Simulation summary

| Compound | Space group | System | Theory | Remark | Volume [Å³ per atom] | expt. |
|---|---|---|---|---|---|---|
| Sn2HgBi2 | I4/mmm | - | PBEsol | - | 33.4 | - |
| CrPt6W | #25 | - | r2SCAN | - | 15.1 | - |
| MnS2Zn | #156 | no spin | PBEsol | - | 16.9 | - |
| Ca6LiN3Na2Se3 | #12 | - | PET-OMat-S (machine-learned potential) | - | 20.2 | - |
| copper(II) selenide | #12 | - | OFR2 | - | 17.4 | CuSe (P63/mmc): volume = 19.31 Å³/atom (diffraction) |
| ordered CdS0.2Se0.2Te0.6 | #160 | R3m order with 7% unlike pairs | PBEsol | - | 31.0 | - |
| Cd2Zn3Te5 | I-4m2 | - | Stillinger-Weber (force field) | - | 30.5 | - |
| AgPt7 | #166 | - | r2SCAN | - | 15.5 | - |
| Ag2GeLaSb | #129 | - | MACE-MPA-0 (machine-learned potential) | - | 23.6 | - |
| C5Si4Zr | #156 | - | GFN1-xTB (tight binding) | - | 12.4 | - |
| lithium selenide | #224 | - | PBEsol | doubtful | 27.4 | Li2Se (Fm-3m): volume = 18.05 Å³/atom (diffraction) |
| YFeIn5 | P4/mmm | - | r2SCAN | - | 22.8 | - |